Computed values

Formula  Symmetry  Case  Functional  Result  measured
AsBInP  P3m1  Ge-for-As substitution (GeAs), 1/9 substitution  revPBE+D3(BJ)  mean density of states in a window of roughly ±0.4 eV centred on EF 0.099 states/eV per atom  -
hexagonal Na3P  P63/mmc  -  GGA-PBE  average volume per atom 23.5 A^3/atom  volume 23.32 Å³/atom (165 K, diffraction)